Computed values

[CHGNet 0.3.0 (machine-learned potential)] ordered Ge0.5Si0.5O2 (space group P-42_1m, no. 113), +2% biaxial strain in the (001) plane: volume = 9.1 Å^3/atom
[DFT (PBE)] Cu2RhPt (space group P3m1, no. 156): volume = 13.7 Å^3/atom
[Tersoff (force field)] SiO2 (space group C2/c, no. 15): volume = 16.0 Å^3/atom; vs measured: volume 17.22 Å³/atom (diffraction)
[PET-MAD-S 1.6 (machine-learned potential)] NbRu11 (space group R32, no. 155): volume = 13.9 Å^3/atom
[PET-OMAD-S+D3(BJ) (machine-learned potential)] Sr3CaSe4 (space group Cmmm), -0.8% biaxial strain in the (001) plane: volume = 27.2 Å^3/atom
[DFT (r2SCAN)] B1 InN, +1.5% uniaxial strain along [001]: volume = 12.7 Å^3/atom; vs measured: unstrained InN (P63mc): volume 15.39 Å³/atom (diffraction)
[MACE-MPA-0+D3(BJ) (machine-learned potential)] CuI (space group P3m1, no. 156), -2% biaxial strain in the (0001) plane: volume = 24.5 Å^3/atom; vs measured: unstrained CuI (F-43m): volume 29.08 Å³/atom (diffraction)
[DFT (PBEsol)] ε-FeSi, -2% biaxial strain in the (111) plane: volume = 10.5 Å^3/atom
[PET-OMAD-S (machine-learned potential)] hcp Ag (space group P6_3/mmc, no. 194), started as hcp: volume = 16.6 Å^3/atom; vs measured: volume 17.81 Å³/atom (diffraction)
[DFT (PBE)] La2MnCoSi2 (space group P-4m2), +2% biaxial strain in the (001) plane: volume = 20.6 Å^3/atom
[DFT (PBEsol)] NiHgF3 (space group Pm-3m), spins ferromagnetic: volume = 12.8 Å^3/atom
[PBE+U] NaMn2Si3O9 (space group P-1, no. 2): volume = 11.8 Å^3/atom
[AM05] cubic CsPbBr3 (space group Pm-3m, no. 221), -0.75% biaxial strain in the (001) plane: volume = 41.6 Å^3/atom; vs measured: unstrained CsPbBr3 (Pm-3m): volume 40.45 Å³/atom (diffraction)
[r²SCAN+D3(BJ)] ordered MoSe0.75S1.25 (space group Cm, no. 8): volume = 18.9 Å^3/atom
[SevenNet-0 (machine-learned potential)] WC-type NbN (space group P-6m2, no. 187): volume = 11.1 Å^3/atom; vs measured: volume 10.44 Å³/atom (diffraction)
[DFT (PBE)] Cd2SnMgO4 (space group Pmm2): volume = 16.5 Å^3/atom